Task: estimate the DFT-HSE06 result for tetragonal GaCd₂AgTe₄ (space group I-42m).
Answer: calculated smallest direct gap 1.397 eV

Task: estimate the DFT-HSE06 result for orthorhombic PdK₂Br₃Cl (space group Amm2).
Answer: formation energy -1.43 eV/atom

Task: estimate the DFT-PBEsol result for tetragonal AlNa₃F₆ (space group I4/mmm) (at 15 GPa) (remark: doubtful).
Answer: hole mass (harmonic mean over directions) 4.744 m_e

Task: estimate the rVV10 result for hexagonal NbS₂ (space group P6₃/mmc) (started as P63/mmc).
Answer: bulk modulus 51 GPa
As measured, NbS2 (3-layer polytype, R3m) has a bulk modulus of 57 GPa (powder X-ray diffraction in a diamond anvil cell to 14 GPa).